[SevenNet-0 (machine-learned potential)] YAl₂Si₂ in #164, at 8 GPa (remark: without LO-TO splitting): highest phonon wavenumber at q = 0 (without LO–TO splitting) = 390 1/cm
[SevenNet-0 (machine-learned potential)] Ti₂NbVO₈ in #47 (remark: without LO-TO splitting): highest phonon wavenumber at q = 0 (without LO–TO splitting) = 693 1/cm
[DFT (PBE)] tellurium-I, +1.5% biaxial strain in the (10-10) plane (remark: without LO-TO splitting): highest phonon wavenumber at q = 0 (without LO–TO splitting) = 129 1/cm; vs observed: unstrained Te (trigonal, P3121): highest zone-centre phonon 140 cm⁻¹ (300 K, Raman scattering)
[EAM (force field)] MoCo₂Al in #123 (remark: doubtful: it relaxed to a cell whose proportions differ from the given one's by over 8%; without LO-TO splitting): highest phonon wavenumber at q = 0 (without LO–TO splitting) = 282 1/cm